Formula & Symmetry & Case & Method & Remark & V/N [Å3/atom] & measured \\
\hline
Cu₂ThSb₂ & No. 164 & - & MS1 & doubtful: the cell isn't fully relaxed & 22.6 & - \\
Cd₂Zn₃SSe₄ & No. 160 & -4.5% (112̄0) biaxial strain & r2SCAN+rVV10 & - & 23.0 & - \\
ZrSnS2Te2 & P3m1 & -1.5% uniaxial strain along [11-20] & HSE06+D3(BJ) & - & 25.1 & - \\
Sc₄Ga₃N₇ & No. 160 & - & DFT-PBEsol & - & 10.4 & - \\
PbBrI & No. 166 & +2% (0001) biaxial strain & r2SCAN+D3(BJ) & - & 39.7 & - \\
YVOSe₂ & No. 12 & at 2.5 gigapascals & DFT (r2SCAN) & - & 17.5 & - \\
V₂SiMoC₄ & No. 156 & -1.5% (0001) biaxial strain & BLYP & - & 12.0 & - \\
Ti₂Ni & No. 139 & - & DFT (LDA) & - & 13.6 & Ti2Ni (Fd-3m): volume = 14.94 Å³/atom (diffraction) \\
SrPbSn₂O₆ & No. 146 & +0.8% strain applied along the [0001] axis & DFT (r2SCAN) & - & 15.2 & - \\
NaMgSb & No. 129 & - & PET-OMat-S+D3(BJ) (machine-learned potential) & - & 26.2 & volume = 27.57 Å³/atom (diffraction) \\
ZrSi₂CGe₂ & No. 44 & -3% (100) biaxial strain & PET-OMat-S (machine-learned potential) & - & 18.6 & - \\
Ge₄SSeTe₂ & No. 160 & at 6 gigapascals & PET-MAD-S 1.6 (machine-learned potential) & - & 21.9 & - \\
RbCdYBrCl₅ & No. 1 & - & PET-MAD-S 1.6 (machine-learned potential) & - & 33.7 & - \\
Ba₂Ga₄Se₃STe₄ & No. 6 & - & DFT-PBEsol & - & 31.1 & - \\
InAl₂GaAs₂Sb₂ & No. 6 & - & HISS+SOC & - & 26.8 & - \\
Y₃Hg₂Ga & No. 123 & - & rev-vdW-DF2 & - & 24.5 & - \\
fcc iridium & - & -0.75% strain applied along the [111] axis & DFT (LDA) & - & 13.9 & unstrained Ir (Fm-3m): volume = 14.15 Å³/atom (diffraction) \\
vanadium digermanide & No. 139 & - & DFT-PBEsol & - & 14.3 & - \\
Sc₂InGa₃N₆ & No. 164 & - & DFT-PBEsol & - & 10.5 & - \\
In₃AlP₃Sb & No. 160 & - & GFN1-xTB (tight binding) & - & 25.7 & - \\
Cd₃Zn₂S₄Se & No. 160 & -0.5% strain applied along the [112̄0] axis & hybrid DFT (HSE06) & - & 23.8 & - \\
Cu₂Tl₂Se₃S & No. 5 & at 4 gigapascals & DFT-PBEsol & - & 22.8 & - \\
zinc oxide & No. 176 & - & GAM & - & 15.3 & ZnO (P63mc): volume = 11.90 Å³/atom (293 K, diffraction) \\
TiNi₃ & No. 69 & - & hybrid DFT (HSE06) & - & 11.4 & TiNi3 (P63/mmc): volume = 11.67 Å³/atom (diffraction) \\